First-principles data

Formula	Symmetry	Case	Method	Average volume per atom [Å³ per atom]	observed
C6H4S4	P21/c	4.5 GPa	r²SCAN+D3(BJ)	11.3	C6H4S4 (P21/c) at ambient pressure: volume 13.96 Å³/atom (150 K, diffraction)
Ba4Mg3Cd	P4/mmm	-	r²SCAN+SOC	40.8	-
Be3Pb4S3Se4	R3m	-	GGA-PBEsol	25.1	-
Ba2SrIrO6	Fm-3m	-	r²SCAN	15.9	Ba2SrIrO6 (R-3m): volume 15.63 Å³/atom (298 K, diffraction)
Cs3LuF6	Fm-3m	-	HSE	24.5	-
Ir2Rh4Al3Ga3	Pmmm	uniaxial [100] strain of +2.4%	HSE12	13.4	-
Lu2IrCo	P4/mmm	at 10 GPa	CHGNet 0.3.0 (machine-learned potential)	16.8	-
MgZn5Se2Te4	P3m1	-1.2% biaxial strain in the (0001) plane	GGA-PBEsol	26.3	-
Ta4V5	I4/mmm	-	HSE	15.4	-
Hf5S4	I4/m	-	PET-OMat-S (machine-learned potential)	19.4	-
ScBi3Sb2Te9	P3m1	-	rev-vdW-DF2	33.2	-
CsBiSSe	R3m	biaxially strained by -0.8% in the (0001) plane	HSE	31.9	-
FeMnCo2Pt8	P-31m	-	MACE-MPA-0 (machine-learned potential)	14.6	-
BaCrS2	P4/nmm	biaxially strained by -3% in the (001) plane	TM	22.4	-
TlCu3Se2	C2/m	biaxially strained by -1.5% in the (001) plane	HSE	20.1	-
K2HfTaO6	P4/mmm	P4/mmm order with 33% unlike pairs	PET-OMAD-S (machine-learned potential)	13.3	-